DFT results

formula  space group  case  functional  remark  result  lab value
CuAu-ordered Ga0.5Al0.5N  -  temperature: 300, grain: 20  Boltzmann equation in r²SCAN  -  directionally averaged lattice thermal conductivity κL at 300 K from the r2SCAN phonon BTE 145.13 W m⁻¹ K⁻¹; smallest principal value of the lattice thermal conductivity tensor at 300 K from the Boltzmann transport equation with r²SCAN 118.52 W m⁻¹ K⁻¹; ratio of maximum to minimum directional lattice thermal conductivity at 300 K from the Boltzmann transport equation with the r2SCAN functional 1.34; mean relative phonon linewidth at 300 K (BTE, r2SCAN) 0.33 %; fractional contribution of intermode tunnelling to κph at T = 300 K from the phonon Boltzmann equation in r2SCAN 0.04 %; average lattice thermal conductivity at 300 K for a grain size of 20 nm (r2SCAN) 18.2 W m⁻¹ K⁻¹  -
monoclinic Cd2Sn2Sb3As  C2  -  HSE06+D3  -  computed minimum vertical gap between the valence and conduction bands 0.35 eV; computed energy gap including spin-orbit interaction 0.16 eV; ρ 5.95 g/cm3; formation energy with respect to competing phases 36 meV per atom  -
tetragonal TaWB2  I41md  -  r²SCAN  -  net spin moment 0.0 μB/atom  -
tetragonal YOs2Ge2  I4/mmm  -  r²SCAN  -  computed band gap 0.0 eV  -
rhombohedral Ba3Lu4O9  R3  -  r²SCAN  -  ρ 8.07 g/cm3; formation energy with respect to competing phases -12 meV per atom; cohesive energy (E_coh) 6.55 eV atom⁻¹  -
Co2NbSn  Fm-3m  -  r²SCAN  -  mean atomic volume 15 Å^3/atom  volume = 14.56 Å³/atom (diffraction)
PmPt2B2C  I4/mmm  -  r²SCAN  4f moments left out  net spin moment 0.0 μB/atom  -
monoclinic LaGaN2  P21/c  -  the Wannier-Mott model (on r²SCAN's masses and permittivity)  by the Wannier-Mott model  computed exciton binding energy included in the optical gap 0.15 eV  -
rhombohedral ordered Sn0.25Ge0.75Te  R3m  -  HSE  -  computed band gap 0.2 eV  -
monoclinic Li5Ag2CuMg4Ge4Te16  P2  -  r²SCAN  -  mean atomic volume 31 Å^3/atom  -
rhombohedral Ni2PtSn4  R-3m  spin-orbit: if heavy  the bands' velocities (r²SCAN, with PBEsol's spin-orbit correction)  -  bare plasma frequency from the r2SCAN functional, after any correction for spin-orbit effects 6.04 eV  -
(101)-oriented tetragonal Be2PdO3 surface  P42/mmc  -  r²SCAN  -  E_surf 1.3 J m-2  -